Computed values

Within r2SCAN meta-GGA, MgBe3Se4 (P-43m) is found to have a net magnetic moment μ of 0.00 Bohr magnetons per atom.
CoAl6Si2 (P-62m) was studied in linear response in r²SCAN, where its total EPC strength equals 0.29.
LiTl2CrF6 (Fm-3m) was studied in HSE06 hybrid DFT (remark: the magnetic order is undecided), where its maximum on-site magnetic moment equals 2.44 Bohr magnetons, its saturation magnetization equals 0.24 T and its ferromagnetic stabilization energy relative to the lowest competing magnetic order equals 0.0 meV per magnetic atom.
Measurements on HfO2 (P21/c) find a shear modulus of 109.2 GPa (powder, sonic resonance at room temperature). Measurements on HfO2 (monoclinic, P21/c) find a Young's modulus of 240 GPa (298 K). hafnium(IV) oxide (HfO2) (Pbca) was studied in r2SCAN meta-GGA, where its modulus of rigidity equals 107 GPa and its elastic modulus equals 277 GPa.
Within r2SCAN meta-GGA, HgGaF5 (C2/c) is found to have an optical dielectric constant calculated with r2SCAN of 2.54.
HfTi2TaN4 (P63/mmc) was studied in r2SCAN meta-GGA, where its formation energy equals -1.72 eV/atom.
Within HSE06 hybrid DFT, Ca2Sn3O8 (R-3m) (temperature: 300) is found to have a largest principal value of the lattice thermal conductivity tensor at room temperature (HSE06, phonon BTE) of 17.31 W/m·K, a mean lattice contribution to the thermal conductivity at room temperature with all elements monoisotopic (Boltzmann equation, HSE06) of 15.12 W/m·K, a Γ_4ph/Γ_total of heat-carrying modes (300 K, BTE, HSE06) of 2.5 %, a phonon mean free path at 50% cumulative lattice thermal conductivity at room temperature (BTE, HSE06) of 67.5 nm, a lattice contribution to the a-axis thermal conductivity at room temperature (HSE06 + BTE) of 17.31 W/m·K and a lattice thermal conductivity along the b axis at room temperature from the Boltzmann transport equation with HSE06 of 17.31 W/m·K.
YZnSi (P-6m2) (spin-orbit: if heavy) was studied in r2SCAN meta-GGA, where its ρ(300 K) for 8 nm × 8 nm wire (r2SCAN, SOC-corrected where applicable) equals 34.2 uOhm cm.